r2SCAN predicts that Sn3Co6TiZr2 (#71) has a lowest q = 0 optical phonon frequency ν_opt (minus sign if imaginary) of 108.5 cm-1.
LDA predicts that AgCs2I (#123) has a hole effective mass mh* harmonically averaged over directions of 0.393 m₀.
MACE-MPA-0 (machine-learned potential) gives Sn4PbMgSeS5 (#6) a Γ-point frequency of the computational cell's topmost phonon branch of 262.0 cm-1.
MACE-MPA-0 (machine-learned potential) gives SnGe (#164) (at 2 GPa) a lowest q = 0 optical phonon frequency ν_opt (minus sign if imaginary) of 47.48 cm-1.
vdW-DF-C09 gives BiPb2Sr (#123) (under biaxial strain of -1.6% in the (110) plane) (remark: doubtful: the differences between the cells may be largely numerical noise or rounding) a lowest q = 0 optical phonon frequency ν_opt (minus sign if imaginary) of 52.62 cm-1.
mBEEF predicts that ZrTiPb2O6 (#99) (remark: doubtful: it relaxed to a cell whose proportions differ from the given one's by over 8%) has a calculated bandgap energy of 2.3 eV.
LDA gives SnCa2F8 (#12) (lattice fixed to that of Sr2SnF8) a calculated smallest direct gap of 4.618 eV.
r2SCAN+rVV10 gives Sr4ZnCdBi4 (Cm) (+3.6% biaxial strain in the (001) plane, other dimensions held) a calculated smallest direct gap of 0.288 eV.
PET-MAD-S 1.6 (machine-learned potential) gives Cd6S2Te3Se (#8) a polycrystalline shear wave velocity of 1.615 km s⁻¹ and an elastic Debye temperature θD of 172.8 K.
optB86b-vdW gives chalcopyrite zinc tin antimonide a calculated bandgap energy of 0.0 eV. Measurements on it find a band gap of 0.4 eV (chalcopyrite, 298 K).
HSE06 predicts that Ni2VNb (#74) has a cell volume per atom of 13 A^3/atom.
LDA gives hexagonal diamond elemental silicon (under biaxial strain of +1.5% in the (10-10) plane) a cell volume per atom of 20 A^3/atom. Measurements on unstrained Si (Fd-3m) find a volume of 20.02 Å³/atom (298 K, diffraction).
r2SCAN predicts that Ni2LaSi (#166) (remark: doubtful: the average over energy may be far from the value at the Fermi level itself, and can even change the other way) has an average DOS within approximately ±0.2 eV of the Fermi level of 0.608 states/eV per atom.
r2SCAN predicts that CoCa2O3 (#164) (remark: doubtful: the run may have ended in a false, metastable or unconverged electronic or spin state) has an E_form of -2.4 eV/atom.
PBEsol predicts that hexagonal SnNi3 (-2.4% strain applied along the [1-100] axis) has a lowest q = 0 optical phonon frequency ν_opt (minus sign if imaginary) of 104.0 cm-1.
r2SCAN50 gives α-anhydrous magnesium sulfate (at 2.5 GPa) a calculated smallest direct gap of 11.90 eV.
PET-OMat-S (machine-learned potential) predicts that In3Ga2AlN6 (Pmm2) has an elastic Debye temperature θD of 491.8 K.
PBEsol gives Rb4TeHI (#107) a hole effective mass mh* harmonically averaged over directions of 1.177 m₀, a G_Hill of 6.58 GPa, an E_VRH of 16.77 GPa, a single-crystal elastic constant C11 of 21.81 GPa, a single-crystal elastic constant C12 of 4.84 GPa and a single-crystal elastic constant C13 of 8.79 GPa.
PET-OMat-S (machine-learned potential) gives Pd2Te2SeS (#6) a bulk modulus B of 53 GPa.
r2SCAN+D3(BJ) predicts that ZrS2 (zirconium disulphide) (#166) (at 0.5 GPa) has a lowest q = 0 optical phonon frequency ν_opt (minus sign if imaginary) of 163.3 cm-1.
r2SCAN gives ZnAg2SiS4 (#82) a lowest q = 0 optical phonon frequency ν_opt (minus sign if imaginary) of 32.15 cm-1, an average lattice thermal conductivity at 300 K of 0.823 W m-1 K-1, an in-plane (⊥ c) lattice thermal conductivity at 300 K of 0.866 W m-1 K-1, a lattice thermal conductivity κL along c at 300 K of 0.737 W m-1 K-1 and an orientation-averaged phonon thermal conductivity at 300 K for isotopically pure material of 0.828 W m-1 K-1.
rSCAN gives NaCl-type scandium monoselenide a cell volume per atom of 20 A^3/atom. Measurements on it find a volume of 20.09 Å³/atom (diffraction).
r2SCAN+D3(BJ) predicts that YAlGe (Cmcm) has a cell volume per atom of 22 A^3/atom. In the lab, it shows a volume of 20.31 Å³/atom (diffraction).
optB88-vdW gives CdSrNa2Cl6 (#225) an E_form of -1.8 eV/atom.
r2SCAN+D3(BJ) gives Ga3InTe2Se2 (#160) (under biaxial strain of -0.5% in the (0001) plane) a length of lattice vector a of 3.955 Å, a lattice constant c of 50.25 Å, a crystal density of 5.395 g/cm³, an average nearest-neighbor distance of 2.553 Å, a shortest Se nearest-neighbour distance of 2.519 Å and a distance from selenium to the furthest atom in its first coordination sphere of 2.522 Å.
PET-OMat-S (machine-learned potential) predicts that Sn5PbSe6 (#12) ([001]–[010] shear strain: +2.4%) has a strain-induced change in total energy of 1.235 meV/atom and a τ_shear of 0.590 GPa.
r2SCAN+D4 gives InAl3S6 (#8) (remark: without LO-TO splitting) a highest-frequency Γ mode without LO–TO splitting of 525 cm-1.
HSEsol gives PtRu2 (#187) (remark: without LO-TO splitting) a highest-frequency Γ mode without LO–TO splitting of 295 cm-1.
HSE06 predicts that CdZnPb2Bi4 (I-4) has a cell volume per atom of 38 A^3/atom.
HSE06 predicts that ScTaO4 (P21/c) has an E_form of -3.3 eV/atom.
GLLB-SC gives cubic perovskite HgCsF3 (#221) (under biaxial strain of -3.6% in the (111) plane, other dimensions fixed) (remark: doubtful) a hole effective mass mh* harmonically averaged over directions of 0.893 m₀.
PBE0 gives In3P2N (I-4m2) a calculated smallest direct gap of 0.934 eV.